Tb4P3 [R-3m]; r2SCAN+D4 (remark: 4f levels left out); calculated band gap 0.00 eV
LaPd3Si2 [C2/m], (201) slab; DFT (r2SCAN); γ_surf 1.44 J m⁻²
SrMg2Pt [Cmcm]; r2SCAN+rVV10; bulk modulus 45 GPa
LaPd12 [I4/mmm]; DFT (r2SCAN); G 42 GPa; Young's modulus 115 GPa
SrBiMnFeO6 [R3]; hybrid DFT (HSE06); calculated Eg (direct) 2.80 eV; theoretical density 7.22 g/cc; ΔE vs. competing phases 28 meV atom⁻¹
Cu2BeSiTe4 [I-42m], no spin; DFT (r2SCAN); formation energy per atom -0.18 eV atom⁻¹
Ba5Mg4Au4 [I4/m]; DFT (r2SCAN); theoretical density 6.52 g/cc; ΔE vs. competing phases 32 meV atom⁻¹; cohesive energy per atom 2.88 eV atom⁻¹; DOS at the Fermi level 0.74 per eV per atom
D022 HfAl3, (101) slab; DFT (r2SCAN); γ_surf 1.74 J m⁻²
Heusler Ru2NbAl; DFT (r2SCAN); volume 14.6 A^3/atom [lab value: volume = 14.43 Å³/atom (diffraction)]
Y18Cu6GeSi5S42 [R3], (10-11) surface; DFT (r2SCAN); γ_surf 0.77 J m⁻²
LaIr4In6 [I-42m]; DFT (r2SCAN); theoretical density 10.99 g/cc; ΔE vs. competing phases 30 meV atom⁻¹; cohesive energy per atom 4.64 eV atom⁻¹; DOS at the Fermi level 0.58 per eV per atom
ZnSe [Fm-3m]; DFT (r2SCAN); G 41 GPa; Young's modulus 106 GPa [lab value: ZnSe (F-43m): shear modulus = 29.1 GPa, Young's modulus = 69 GPa]
SrN2 [I4/mmm]; DFT (r2SCAN); formation energy per atom -0.65 eV atom⁻¹
Ba2CdTe3 [Pnma]; r2SCAN+rVV10; bulk modulus 33 GPa
CaAl2Se4 [Fddd]; an estimate of Ce³⁺'s light (r2SCAN+U ΔSCF and a learned potential's force constants, scaled to measurement); estimated Ce³⁺ 5d→4f emission energy 2.85 eV
HfNb3C [Pnma]; DFT (r2SCAN); weighted surface energy of the Wulff shape 2.24 J m⁻²; dominant facet family's share of the equilibrium crystal shape (ECS) area 20 %; flatness of the Wulff construction 1.03; Wulff shape elongation 1.13; sphericity of the Wulff shape 0.96; formation energy ΔEf for a 5 nm crystallite 0.136 eV atom⁻¹
ScNbO4 [C2/c]; hybrid DFT (HSE06); volume 10.9 A^3/atom
Fe3Si2 [R-3m]; DFT (r2SCAN); total magnetic moment per atom 0.00 μ_B/atom
CaB4 [P4/mbm]; DFT (r2SCAN); total magnetic moment per atom 0.00 μ_B/atom
MgMo2O4 [Fd-3m]; r2SCAN+U; theoretical density 5.49 g/cc; ΔE vs. competing phases -4 meV atom⁻¹
Ag3AsS4 [Pmn21]; r2SCAN+rVV10; theoretical density 5.02 g/cc; ΔE vs. competing phases 10 meV atom⁻¹; cohesive energy per atom 3.24 eV atom⁻¹
ZnAl2Te4 [I-4]; hybrid DFT (HSE06); valence-band Nv*K* at the HSE06 level 1.4; mh* in the lightest direction (HSE06) 0.65 m0; HSE06 hole effective mass along the heaviest direction 0.68 m0; min[E_VB1(k) − E_VB2(k)] for the top two valence bands near the VBM (HSE06) 0.02 eV; assured hole Fermi surface complexity factor (HSE06) 1.4; assured hole density-of-states effective mass (HSE06) 0.83 m0
MnInAlSe4 [I-4]; DFT (r2SCAN); Wulff shape elongation 1.15; flatness of the Wulff construction 1; weighted surface energy of the Wulff shape 0.51 J m⁻²; formation energy ΔEf for a 5 nm crystallite -0.785 eV atom⁻¹; sphericity of the Wulff shape 0.917
Li2PrGe2 [I4/mmm], (110) slab; DFT (r2SCAN); E_vac − EF 3.58 eV